Sr4ThB10C10 (space group P4/m)
functional: DFT-PBEsol
bulk modulus B_0: 152 GPa

Zr₃N₄ (space group C2/m, monoclinic)
functional: DFT-r2SCAN
bulk modulus B_0: 193 GPa
experiment: Zr3N4 (I-43d): bulk modulus = 213 GPa (equation of state)

Th₂CoGe₂ (space group C2/m, monoclinic)
functional: DFT-r2SCAN
bulk modulus B_0: 96 GPa

NiTi7O16 (space group P-1)
functional: DFT-r2SCAN
bulk modulus B_0: 228 GPa

Cs₂Ca₆Au₂PbSb₃ (space group P4mm, tetragonal)
functional: r2SCAN+rVV10
bulk modulus B_0: 29 GPa

ScTiNb₂C₃N (space group R3m, rhombohedral)
functional: DFT-r2SCAN
bulk modulus B_0: 271 GPa

GaTaW₈Se₃S₁₅ (space group P3m1, trigonal)
functional: r2SCAN+rVV10
bulk modulus B_0: 43 GPa

MoCr₄C₄N (space group P321, trigonal)
functional: DFT-r2SCAN
bulk modulus B_0: 362 GPa

LiSr₅GdMg₅O₁₂ (space group P2₁/m, monoclinic)
functional: DFT-r2SCAN
bulk modulus B_0: 112 GPa

Cs₄Sn₂Te₇ (space group C2, monoclinic)
functional: r2SCAN+rVV10
bulk modulus B_0: 10 GPa

Bi₁₀MnTe₇ (space group P3̄m1, trigonal)
functional: r2SCAN+U+rVV10
bulk modulus B_0: 37 GPa

TiTa2Si6 (space group P6222)
functional: r2SCAN+rVV10
bulk modulus B_0: 185 GPa

Na₂BiSbO₆ (space group Pnn2, orthorhombic)
functional: DFT-r2SCAN
bulk modulus B_0: 102 GPa

FeGaBSe₄ (space group I4̄, tetragonal)
functional: DFT-r2SCAN
bulk modulus B_0: 53 GPa

Hg2In8SnSe3S13 (space group R3m)
functional: r2SCAN+rVV10
bulk modulus B_0: 64 GPa

Hf2Sn (space group Pnma)
functional: DFT-r2SCAN
bulk modulus B_0: 121 GPa

Na4HgTe2 (space group P4/mmm)
functional: r2SCAN+rVV10
bulk modulus B_0: 23 GPa

Lu₃AlO₆ (space group R3̄, rhombohedral)
functional: DFT-r2SCAN
bulk modulus B_0: 177 GPa

BaRu₂Al₉ (space group P6/mmm, hexagonal)
functional: DFT-r2SCAN
bulk modulus B_0: 84 GPa

Tl₂NbV₅O₁₆ (space group P2₁/m, monoclinic)
functional: DFT-r2SCAN
bulk modulus B_0: 17 GPa

Al₃AsS₃ (space group C222₁, orthorhombic)
functional: r2SCAN+rVV10
bulk modulus B_0: 49 GPa

GeBr₂ (space group P3̄m1, trigonal)
functional: r2SCAN+D4
bulk modulus B_0: 17 GPa

Mn₄OsPd₂₇ (space group Pm3̄m, cubic)
functional: DFT-r2SCAN
bulk modulus B_0: 181 GPa

Sc₂Nb₅Ga₃Al₂₀ (space group Cmmm, orthorhombic)
functional: DFT-r2SCAN
bulk modulus B_0: 118 GPa

La₅Nd₂O₁₀ (space group R3̄m, rhombohedral)
functional: DFT-r2SCAN
bulk modulus B_0: 126 GPa

CuZn₄S₄Cl (space group P2₁3, cubic)
functional: DFT-r2SCAN
bulk modulus B_0: 67 GPa

Sc16AuGe11 (space group P-4)
functional: DFT-r2SCAN
bulk modulus B_0: 86 GPa

CsLaTaNbO₇ (space group Cm, monoclinic)
functional: DFT-r2SCAN
bulk modulus B_0: 74 GPa

Co₂O₃ (space group Pbcn, orthorhombic)
functional: DFT-r2SCAN
bulk modulus B_0: 287 GPa

HfNb2C3 (space group Immm)
functional: DFT-r2SCAN
bulk modulus B_0: 291 GPa

Fe₃Co (space group P4/mmm, tetragonal)
functional: DFT-r2SCAN
bulk modulus B_0: 199 GPa

Ti₄Ge₂N₃ (space group P6₃/mmc, hexagonal)
functional: DFT-r2SCAN
bulk modulus B_0: 197 GPa